{"formula": "tetragonal Cd3As2", "sg": "I41/acd, no. 142", "xc": "rev-vdW-DF2", "volume per atom [Å3/atom]": 26.1, "expt.": "volume 25.36 Å³/atom (100 K, diffraction)"}
{"formula": "tetragonal LaCoGe3", "sg": "I4mm, no. 107", "xc": "PBE+D3", "lattice constant a [angstrom]": 4.313, "cell length c [angstrom]": 9.813, "expt.": "a = 4.351, c = 9.872 Å (tetragonal BaNiSn3 type, 300 K, powder X-ray diffraction)"}
{"formula": "Rh2O3", "sg": "R-3c", "xc": "r2SCAN meta-GGA", "calculated E_g^dir [eV]": 1.20, "expt.": "Rh2O3 (III, Pbca): band gap 1.2 eV"}
{"formula": "orthorhombic SiS2", "xc": "OFR2", "volume per atom [Å3/atom]": 25.2, "expt.": "volume 24.65 Å³/atom (diffraction)"}
{"formula": "CsMnBr3", "sg": "P63/mmc", "xc": "LAK", "bulk elastic modulus [GPa]": 19}
{"formula": "monoclinic SrMgF4", "sg": "P21, no. 4", "xc": "r2SCANh", "calculated band gap [eV]": 8.81}
{"formula": "chalcopyrite CuGaS2", "sg": "I-42d, no. 122", "xc": "SCAN", "formation energy [eV per atom]": -0.68}
{"formula": "orthorhombic Cr3B4", "sg": "Immm, no. 71", "xc": "rVV10", "volume per atom [Å3/atom]": 8.0, "expt.": "volume 8.20 Å³/atom (diffraction)"}
{"formula": "cubic Co2VGa", "sg": "Fm-3m, no. 225", "xc": "PBE+D3", "spin moment of cobalt [Bohr magnetons]": 0.92, "spin moment of vanadium [Bohr magnetons]": 0.22}
{"formula": "CsCl-type CsAu", "sg": "Pm-3m", "xc": "DFT (PBEsol)", "formation energy [eV per atom]": -0.17}
{"formula": "7M-Ca2Ta2O7", "xc": "B3LYP", "calculated E_g^dir [eV]": 5.23}
{"formula": "rhombohedral CoCO3", "sg": "R-3c, no. 167", "xc": "MS2", "lattice constant a [angstrom]": 4.667, "cell length c [angstrom]": 14.792, "expt.": "a = 4.658, c = 14.958 Å (calcite type (cobalticalcite), 299 K, X-ray diffraction)"}